Calculated properties

When tetragonal As₂Fe₂Sr (I4/mmm, no. 139) is calculated with r2SCAN0, the calculated VBM–CBM gap is 1.34 eV.
We ran HSE06 on monoclinic BaIn₂O₄ (P2₁/c, no. 14) and found that its calculated VBM–CBM gap is 2.80 eV. As measured, it has a band gap of 2.8 eV (monoclinic, powder, diffuse reflectance).
We ran an optimally tuned hybrid with spin-orbit coupling on YSAG (Al₃O₁₂Sc₂Y₃) (geometry optimized with r2SCAN) and found that its calculated VBM–CBM gap is 7.27 eV. In the lab, it shows a band gap of 6.0 eV (garnet, 298 K).
When VMoO5 (P4/n) is calculated with vdW-DF2, the calculated VBM–CBM gap is 0.82 eV. As measured, VMoO5 (P4/n) has a band gap of 1.6 eV (photoacoustic spectroscopy).
We ran G0W0@HSE06 on lanthanum orthoferrite (FeLaO₃) (at the r2SCAN+U geometry) and found that its calculated VBM–CBM gap is 4.27 eV.
We ran HSE06 on antifluorite Li₂Se and found that its calculated VBM–CBM gap is 3.81 eV.
We ran r²SCAN on antifluorite Na₂Se (Fm3̄m, no. 225) and found that its calculated VBM–CBM gap is 2.70 eV.
When tetragonal InTe₂Tl (lattice parameters and atomic positions from r2SCAN+rVV10) is calculated with evGW0, the calculated VBM–CBM gap is 1.26 eV. In experiments on it, the band gap is 0.86 eV (indirect).
We ran r2SCAN+rVV10 on Fe3Al2Si4 (Cmcm) and found that its calculated VBM–CBM gap is 0.00 eV.
When defect chalcopyrite Ga₂S₄Zn (I4̄, no. 82) (geometry optimized with r2SCAN) is calculated with QSGW with the vertex, the calculated VBM–CBM gap is 4.12 eV.
When alpha-Bi2O3 (P21/c) (on the r2SCAN structure) is calculated with HISS, the calculated VBM–CBM gap is 3.84 eV. When Bi2O3 (P21/c) is measured, the band gap is 2.8 eV (approximate).
When orthorhombic Ru₂Si₃ is calculated with r2SCAN-L, the calculated VBM–CBM gap is 0.64 eV. In the lab, Ru2Si3 (Pbcn) shows a band gap of 0.7 eV (low-temperature, thermal gap, approximate).
We ran HISS on clausthalite (PbSe) (lattice parameters and atomic positions from r2SCAN+rVV10) and found that its calculated VBM–CBM gap is 0.86 eV. When it is measured, the band gap is 0.26 eV (rocksalt, direct).
We ran PBE+D3 on orthorhombic Cs₂Ge₃Te₈Zn (P2₁2₁2₁, no. 19) and found that its calculated VBM–CBM gap is 0.38 eV. When Cs2Ge3Te8Zn (P212121) is measured, the band gap is 1.07 eV (orthorhombic).
We ran optB86b-vdW on cubic F₂Hg (Fm3̄m, no. 225) and found that its calculated VBM–CBM gap is 0.86 eV.
We ran HSE06+D3 on rhombohedral Cl₃V (R3̄, no. 148) and found that its calculated VBM–CBM gap is 2.48 eV. When Cl3V (R-3) is measured, the band gap is 2.08 eV (film, 1 layer, 4.3 K, scanning tunnelling spectroscopy).